When Zr2VTe4 [C2/m] is calculated with DFT-HSE06, the theoretical band-gap energy is 0.00 eV.
When a (100) slab of Co2Pt [C2/m, No. 12] (15.4 Å thick film) is calculated with HSEsol, the theoretical band-gap energy is 0.00 eV.
We ran DFT-HSE06 on the (100) surface of AgCuAl2Te4 [I-42m] (9.1 Å film) and found that its theoretical band-gap energy is 1.42 eV.
When a (10-10) slab of V3W3Ge2 [R32, No. 155] (5.9 Å thick film) is calculated with DFT-r2SCAN, the theoretical band-gap energy is 0.00 eV.
When a (10-10) slab of Y3PtIn5 [P-62m, No. 189] (19.2 Å thick film) is calculated with HSEsol, the theoretical band-gap energy is 0.00 eV.
When BaZrO3 [R-3, No. 148] is calculated with DFT-HSE06, the theoretical band-gap energy is 5.99 eV. As measured, BaZrO3 (perovskite, Pm-3m) has a band gap of 5.0 eV (powder, optical spectroscopy).
When a nanosheet of PtSSe [Cm, No. 8] (2 layers thick) is calculated with HISS+SOC, the theoretical band-gap energy is 1.63 eV.
We ran DFT-HSE06 on W2Pt2AgAu [Imma, No. 74] and found that its theoretical band-gap energy is 0.00 eV.
We ran PBEsol+DMFT on a (001) slab of Ni4AgS8 [F-43m, No. 216] (4.8 Å thick film) and found that its theoretical band-gap energy is 0.00 eV.
We ran DFT-PBEsol on a (100) slab of Al2BP2As [I-4m2, No. 119] (9.1 Å thick film) and found that its theoretical band-gap energy is 0.00 eV.
When a (110)-oriented slab of YScCu (slab thickness of about 12 Å, surface indexed in the ordered cell) is calculated with DFT-HSE06, the theoretical band-gap energy is 0.00 eV.
When a (101) slab of Sc5RhGa4 [P4/mmm, No. 123] (12.9 Å thick film) is calculated with HSE12, the theoretical band-gap energy is 0.00 eV.
We ran HISS+SOC on a (010)-oriented slab of MgPd3P (slab thickness of about 8 Å, surface indexed in the ordered cell) and found that its theoretical band-gap energy is 0.00 eV.
We ran DFT-PBEsol on a (110) slab of ZrAgZn2 [Fm-3m, No. 225] (11.3 Å thick film) and found that its theoretical band-gap energy is 0.00 eV.
We ran DFT-PBEsol on a (100) slab of La3CoBi [I4/mcm, No. 140] (14.9 Å thick film) and found that its theoretical band-gap energy is 0.00 eV.
When a (11-20) slab of TaNiSi [R-3m, No. 166] (5.8 Å thick film) is calculated with DFT-r2SCAN, the theoretical band-gap energy is 0.00 eV.
We ran PBEsol+DMFT on MnRh2Pd6 [C2/m, No. 12] (remark: not the ground state) and found that its theoretical band-gap energy is 0.00 eV.
When TiSiO4 [Cmmm] is calculated with DFT-PBEsol, the theoretical band-gap energy is 1.05 eV.
When a (010) slab of SrZrSe3 [Pnma, No. 62] (3.9 Å thick film) is calculated with DFT-PBEsol, the theoretical band-gap energy is 1.53 eV.
We ran DFT-HSE06 on Cs2KInBr4 [I4/mmm, No. 139] and found that its theoretical band-gap energy is 3.74 eV.
We ran DFT-HSE06 on a (010) slab of Nb2CoSi2 [C2/m, No. 12] (3.7 Å thick film) and found that its theoretical band-gap energy is 0.00 eV.
When the (010) surface of MgLa2ZrO6 [P21/c] (8.6 Å film) is calculated with DFT-PBEsol, the theoretical band-gap energy is 3.44 eV.
We ran DFT-HSE06 on Ti4Nb4Mo4CoCu3 [P-43m, No. 215] and found that its theoretical band-gap energy is 0.00 eV.
When a (10-10) slab of La3IrNi2Sn3 [P-62m, No. 189] (19.2 Å thick film) is calculated with DFT-PBEsol, the theoretical band-gap energy is 0.00 eV.
We ran r2SCAN+rVV10 on Sn2GeBr6 [P-31m, No. 162] and found that its theoretical band-gap energy is 2.07 eV.
We ran MS-PBEl on CaBiAsO6 [P312, No. 149] and found that its theoretical band-gap energy is 2.01 eV.
When a (100) slab of Pb2AuI7 [P-1, No. 2] (12.9 Å thick film) is calculated with DFT-HSE06, the theoretical band-gap energy is 1.68 eV.
When a (110) slab of Ta2Nb2Ru [I4/mmm, No. 139] (9.0 Å thick film) is calculated with DFT-HSE06, the theoretical band-gap energy is 0.00 eV.
We ran DFT (LDA) on SiGeBi2Te6 [P31m] (remark: doubtful: the gap is so narrow that the bands may be crossed or inverted) and found that its theoretical band-gap energy is 0.13 eV.
When a (010) slab of Ge3Si [P2_1/m, No. 11] (d_slab = 11.8 Å, hydrogen termination) is calculated with DFT-PBEsol, the theoretical band-gap energy is 0.86 eV.
We ran DFT-r2SCAN on a (110) slab of Mg5IrPd4 [P4/mmm, No. 123] (9.0 Å thick film) and found that its theoretical band-gap energy is 0.00 eV.
We ran DFT-HSE06 on a (110) slab of cubic elpasolite Cs2KInCl6 (11.5 Å thick film) and found that its theoretical band-gap energy is 4.84 eV.